First-principles data

At the PBE0@PBE level, a neutral Ag-on-Cs antisite in Cs2AgBiF6 (Fm-3m) (30-atom cell) shows a calculated largest gap near EF of 4.828 eV and a calculated energy gap between occupied and unoccupied states of 4.828 eV. Experimentally, the (110) surface of GaP (F-43m) has an ionisation energy of 6.01 eV ((110) face). According to HSE06@PBE, a (110)-oriented surface of gallium monophosphide (thickness t = 7.7 Å) has an ionisation energy of 5.80 eV. At the r2SCAN level, orthorhombic PdNiSi (Amm2, #38) shows a calculated bandgap energy of 0.00 eV. According to LDA, the (010) surface of In2AlP3 (Cc) (6.1 Å film) has an ionisation energy of 5.51 eV. According to WC, a (001)-oriented surface of tetragonal CoFe4 (I4/mmm, #139) (thickness t = 14.1 Å) has a near-Fermi-level density of states (DOS, window half-width ≈ 0.2 eV) of 1.082 states/eV per atom, a spin polarisation of the electronic states near the Fermi level of -32.57 % and a highest spin magnetic moment among all atomic sites of 2.850 Bohr magnetons. At the r2SCAN+D3(BJ) level, a neutral Sb vacancy defect (site 3 of 3) in monoclinic BiSb3SeTe5 (Cm, #8) (30 atoms per supercell, pure elements as reference) (remark: doubtful: it includes the strain energy of another functional's geometry) shows a formation enthalpy of 1.83 eV. As measured, K2SnO3 (Pnma) has a volume of 17.66 Å³/atom (diffraction). According to r2SCAN, K2SnO3 (Pnma) has an average volume per atom of 17.5 Å³/atom. At the rSCAN level, a two-dimensional crystal of ordered W0.5Mo0.5Te1.5S0.5 (remark: doubtful: it includes the strain energy of another functional's geometry) shows an alloy formation energy referenced to the corresponding WMoTe4 and WMoS4 sheets of -15.73 meV per atom. At the LDA level, Sb substituting for Sn in Ag3Zn3CdSn (Pmm2) (1 in 4) (remark: doubtful: it includes the strain energy of another functional's geometry) shows an energy of substitution of 0.34 eV. According to PBE+D3(BJ), Nb3VSe4Te4 (P3m1) has a unit cell dimension a of 3.500 Å and a c-axis lattice parameter of 25.33 Å. At the PBE level, a (010)-oriented surface of orthorhombic ordered Si0.75Ge0.25 (Imm2, #44) (H-capped slab of thickness 6.4 Å) shows a surface energy referenced to the bulk and molecular H2 of 0.183 J m-2. According to PBE+D3(BJ), a two-dimensional crystal of orthorhombic lanthanum tritelluride (Cmcm, #63) (2 monolayers) (remark: doubtful) has an energy of cleavage of 0.60 J m-2. At the SCAN level, monoclinic GeSi2N4 (P2_1/m, #11) (remark: doubtful: it includes the strain energy of another functional's geometry) shows an enthalpy of formation of -0.93 eV per atom. At the PBEsol level, triclinic ordered Sn0.25Ge0.25Si0.5O2 (P-1, #2) shows a directionally averaged hole effective mass (harmonic mean) of 1.339 mₑ and an energy of mixing ΔE_mix (reference states: GeSiO4 and SnSiO4, both in space group P21/c) of 18.46 meV per atom. In the lab, SiO2 (P42/mnm) shows an optical gap of 8.75 eV (single crystal, 290 K, optical absorption threshold). At the HSEsol level, α-quartz silicon(IV) oxide (P3_121, #152) shows a calculated lowest direct bandgap of 7.779 eV. According to revPBE, a sheet of ZrTiSn2S8 has a calculated bandgap energy of 0.28 eV. At the MACE-MPA-0 (machine-learned potential) level, cubic HgBa (Pm-3m, #221) shows an average volume per atom of 37.1 Å³/atom. At the PBE level, a (010)-oriented surface of orthorhombic disilver selenide (Cmcm, #63) (thickness t = 3.9 Å) (remark: doubtful: it includes the strain energy of another functional's geometry) shows a surface energy σ of 0.08 J m-2. According to MACE-MPA-0+D3(BJ) (machine-learned potential), Hg8SSeTe6 (Pmm2) has a bulk modulus of 38 GPa. According to revPBE, a (001)-oriented surface of tetragonal ordered Ge0.5Si0.5O2 (P-42_1m, #113) (thickness t = 5.6 Å) (remark: doubtful: it includes the strain energy of another functional's geometry) has a surface energy σ of 0.50 J m-2. According to rev-vdW-DF2, 1T'-tantalum(IV) telluride has an enthalpy of formation of -0.35 eV per atom. At the PBE level, a Cd-on-Ga substitution (site 1 of 2) in hexagonal ScGa2N3 (P6_3mc, #186) (dopant: Cd, 25%) shows a unit cell dimension a of 3.351 Å, a c-axis lattice parameter of 16.62 Å, a mean distance between the dopant and its 4 nearest neighbours of 2.222 Å and a change in average atomic volume of 5.921 %. According to PBE, a neutral Os vacancy defect (6-fold site) in hexagonal Laves phase Os2Zr (36 atoms per supercell) has a near-Fermi-level density of states (DOS, window half-width ≈ 0.4 eV) of 0.920 states/eV per atom. According to HSE06@PBE, the (110) surface of BeZnO2 (I-42d) (9.0 Å film) has an ionisation energy of 7.82 eV. At the PBE level, a (11-20)-oriented film of ordered Ga0.5Al0.5N (~8 Å thick) shows an ionisation energy of 5.68 eV. In the lab, bulk HfO2 (monoclinic, P21/c) shows a band gap of 6.0 eV (approximate). According to HSE06, a (001)-oriented surface of baddeleyite-type hafnium dioxide (thickness t = 10.5 Å) (remark: doubtful: the cells may differ in a second way, such as a distortion that only some of them made, so their differences needn't come from the stated change) has a calculated bandgap energy of 5.79 eV. According to PBEsol+D3(BJ), a Sn-on-B substitution in a sheet of boron nitride (+1.6% in-plane biaxial strain, 1 in 16 substituted) (remark: doubtful) has an electron affinity (EA) of 4.75 eV. According to PBE, a neutral As vacancy defect in SC16 gallium monoarsenide (Pa-3, #205) (32 atoms per supercell) has a calculated energy gap between occupied and unoccupied states of 0.000 eV. According to LDA, Rb2CaHfSe4 (C2/m) (remark: doubtful: it includes the strain energy of another functional's geometry) has an enthalpy of formation of -1.65 eV per atom. At the r2SCAN level, the (110) surface of CdO (F-43m) (14.2 Å film) shows an electron affinity (EA) of 5.37 eV. According to r2SCAN, neutral O at an interstitial site in cubic ordered Sn0.75Si0.25C (P-43m, #215) (32 atoms per supercell, pure elements as reference) has a formation enthalpy of -0.73 eV. According to MACE-MPA-0 (machine-learned potential), trigonal Ta2HfC3 (P-3m1, #164) (remark: without LO-TO splitting) has a highest-frequency Γ mode without LO–TO splitting of 636 cm-1.